Ga2AlN3 in C2221, (110) surface, 8.5 Å film by hybrid DFT (HSE06) → calculated direct gap E_g,dir 0.755 eV [expt.: Ga2AlN3 (alloy, P63mc): band gap = 4.09 eV (film, photoluminescence peak)]